When ZrGe4SiN8 in R3m, No. 160 is calculated with PBEsol, the conduction-band effective mass is 0.23 m0. When Cd2GeSiO6 in R3, No. 146 is calculated with PBEsol, the volume per atom is 10.9 Å³/atom. We ran r²SCAN on Al4O4TeSe in Cmmm, No. 65 and found that its density is 4.835 g cm⁻³, its average nearest-neighbor distance is 2.146 Å, its unit cell dimension a is 4.887 Å, its cell parameter along the b axis is 10.89 Å, its c is 4.886 Å and its avg. NN distance at the Al site (4 neighbors) is 1.913 Å. We ran PET-OMat-S (machine-learned potential) on CrTi6C4Al in P-6m2, No. 187 (remark: without LO-TO splitting) and found that its highest optical phonon frequency at Γ is 673 cm⁻¹. We ran PET-OMat-S (machine-learned potential) on ordered In0.5Ga0.5Sb in P3m1, No. 156 (-2% (0001) biaxial strain) and found that its volume per atom is 32.3 Å³/atom. In the lab, unstrained CuAlCl4 (Pna21) shows a volume of 25.06 Å³/atom (293 K, diffraction). We ran PBE+D3(BJ) on CuAlCl4 in P-42c (+1% uniaxial strain along [001]) and found that its volume per atom is 23.7 Å³/atom. When Cs2AgMnF6 in Fm-3m, No. 225 is calculated with RPBE (remark: doubtful: it includes the strain energy of another functional's geometry), the E_form is -2.18 eV atom⁻¹. When MgCd2Te3 in P6_3mc, No. 186 is calculated with HSE06@PBE, the calculated energy band gap is 1.73 eV.